Task: estimate the r²SCAN+SOC result for Nb2 Ti3 V4 (P-3m1) (+2% biaxial strain in the (0001) plane).
Answer: average volume per atom 15.9 Å³/atom

Q: What does PBEsol give for In6AlP2Sb5 (R3m)?
A: The average volume per atom is 31.0 Å³/atom.

Q: What does HSE06 give for FeSeO (P21/c) (+2.4% biaxial strain in the (100) plane)?
A: The average volume per atom is 12.6 Å³/atom.

Task: estimate the PET-OMat-S (machine-learned potential) result for Cd3 Hg1 Te8 Zn4 (R3m).
Answer: average volume per atom 33.0 Å³/atom

Task: estimate the GFN1-xTB (tight binding) result for Al1 Ga4 In1 N6 (R3) (-1% biaxial strain in the (11-20) plane).
Answer: average volume per atom 13.3 Å³/atom

Q: What does MACE-MPA-0 (machine-learned potential) give for Ag3 Pt1 (Pm-3m)?
A: The average volume per atom is 17.2 Å³/atom.

Q: What does PBEsol give for ZrTi3B2 (Cm)?
A: The average volume per atom is 13.6 Å³/atom.

Q: What does rev-vdW-DF2 give for S3 Se1 W2 (Cm)?
A: The average volume per atom is 18.7 Å³/atom.

Task: estimate the rVV10 result for Br1 I5 Zr2 (Amm2).
Answer: average volume per atom 37.0 Å³/atom

In the lab, unstrained Te4 Ti5 (I4/m) shows a volume of 21.65 Å³/atom (diffraction).
Task: estimate the PBEsol result for Te4 Ti5 (I4/m) (+1.6% biaxial strain in the (100) plane).
Answer: average volume per atom 21.0 Å³/atom

Task: estimate the HSE06 result for Ag12 Au1 In3 (Fmm2).
Answer: average volume per atom 18.4 Å³/atom

As measured, C6H2Cl2O4 (P21/c) at ambient pressure has a volume of 12.31 Å³/atom (100 K, diffraction).
Q: What does PBEsol+D3(BJ) give for C6H2Cl2O4 (P21/c) (at 6 GPa)?
A: The average volume per atom is 9.6 Å³/atom.

Q: What does r2SCAN give for Pd3Pt3Al8 (P2/m)?
A: The average volume per atom is 16.3 Å³/atom.

Task: estimate the HSE06 result for V2MoIr9 (P4/mmm).
Answer: average volume per atom 13.8 Å³/atom

Experimentally, Ag1 Al1 O2 (P63/mmc) has a volume of 11.09 Å³/atom (diffraction).
Task: estimate the MACE-MPA-0 (machine-learned potential) result for Ag1 Al1 O2 (P6_3/mmc).
Answer: average volume per atom 11.5 Å³/atom

Q: What does PET-OMat-S (machine-learned potential) give for Ge1 Si8 Sn3 (Cm) (-0.75% uniaxial strain along [001])?
A: The average volume per atom is 25.8 Å³/atom.

Task: estimate the SevenNet-0 (machine-learned potential) result for Fe1 P1 Se1 (P2_1/c) (-0.75% uniaxial strain along [001]).
Answer: average volume per atom 14.4 Å³/atom

Task: estimate the PBEsol result for Al2 C3 Mg1 Nb6 (Cc).
Answer: average volume per atom 14.7 Å³/atom

Q: What does r2SCAN give for VCu5 (Cmmm)?
A: The average volume per atom is 12.2 Å³/atom.

Task: estimate the r2SCAN result for As1 Mn2 P1 Pt10 (I4/mmm) (no spin).
Answer: average volume per atom 15.1 Å³/atom

Q: What does PBEsol give for Ga1 O3 Sc1 (Cmcm)?
A: The average volume per atom is 9.7 Å³/atom.

Q: What does HSE06 give for Ge2 Se8 Si1 Sn1 (P-4) (+0.5% biaxial strain in the (100) plane)?
A: The average volume per atom is 29.5 Å³/atom.

Q: What does r2SCAN give for Ga3 La1 Ni1 (I4mm) (+0.75% uniaxial strain along [001])?
A: The average volume per atom is 18.7 Å³/atom.

Q: What does SevenNet-0+D3(BJ) (machine-learned potential) give for BaAgPO4 (P-42c)?
A: The average volume per atom is 20.3 Å³/atom.

As measured, FePt (P4/mmm) has a volume of 13.80 Å³/atom (diffraction).
Task: estimate the LDA result for L10 FePt.
Answer: average volume per atom 13.0 Å³/atom

Q: What does PBEsol give for Cd4 Fe3 Ru1 (P4/mmm)?
A: The average volume per atom is 15.4 Å³/atom.

Task: estimate the r2SCAN result for K3 Nb1 O2 S1 Se1 (Cmm2).
Answer: average volume per atom 28.2 Å³/atom

Task: estimate the PBEsol result for Ba2 O2 Pb1 S2 (P2_1/m).
Answer: average volume per atom 22.9 Å³/atom

Q: What does r2SCAN give for chalcopyrite ZnSiAs2 (-1.2% biaxial strain in the (110) plane)?
A: The average volume per atom is 21.1 Å³/atom.

Q: What does MACE-MPA-0 (machine-learned potential) give for Fe4 Mn3 (I4/mmm)?
A: The average volume per atom is 11.2 Å³/atom.

Q: What does HSE06 give for Pd3Cu3Ga2 (Pmmm)?
A: The average volume per atom is 13.6 Å³/atom.

Q: What does HSE06+D3(BJ) give for Re1 S4 Se4 W3 (Imm2)?
A: The average volume per atom is 17.8 Å³/atom.